compound  symmetry  case  theory  result  experiment
TiTaNbMo2Tc2  Cmmm  -  DFT-r2SCAN  net spin moment 0.0 μ_B/atom  -
NiSb2  Pnnm  -  DFT-r2SCAN  mean atomic volume 21 A^3/atom  volume 20.95 Å³/atom (diffraction)
FeTeSe  P2_12_12_1, no. 19  -  DFT-r2SCAN  bulk modulus 54 GPa  -
scandium tantalate  P-42_1m, no. 113  -  DFT-r2SCAN  shear modulus G 106 GPa; Young's modulus (Y) 272 GPa  -
BeGaAlO4  Pnma  -  DFT-r2SCAN  bulk modulus 229 GPa  -
In4Sc6Y2Ba2O3  I4/mmm, no. 139  -  DFT-r2SCAN  net spin moment 0.0 μ_B/atom  -
intermetallic LiNiCuSn  F-43m, no. 216  -  r2SCAN+rVV10  enthalpy of formation -0.2 eV/atom  -
zirconium telluride (Zr3Te4)  P6_3/m, no. 176  -  DFT-r2SCAN  mean atomic volume 31 A^3/atom  -
copper titanium niobium oxide (Cu3TiNb3O11)  R-3c, no. 167  -  r2SCAN+U  mean atomic volume 11 A^3/atom  -
yttrium manganese germanide (YMn2Ge2)  I4/mmm, no. 139  -  DFT-r2SCAN  volume magnetization μ0M 0.00 T; modulus of the electron spin polarization P(EF) 0.00 %  -
sodium silver gallium oxide (NaAgGa2O4)  Pc, no. 7  (010)-oriented surface  DFT-r2SCAN  ionization energy 4.9 eV  -
Ga3Zr6Sc2C4Cl  P-6m2, no. 187  -  r2SCAN, with faces that a learned potential relaxed and DFT didn't  E_form of a 5 nm particle from MLFF-relaxed slabs not re-relaxed in DFT -0.757 eV/atom  -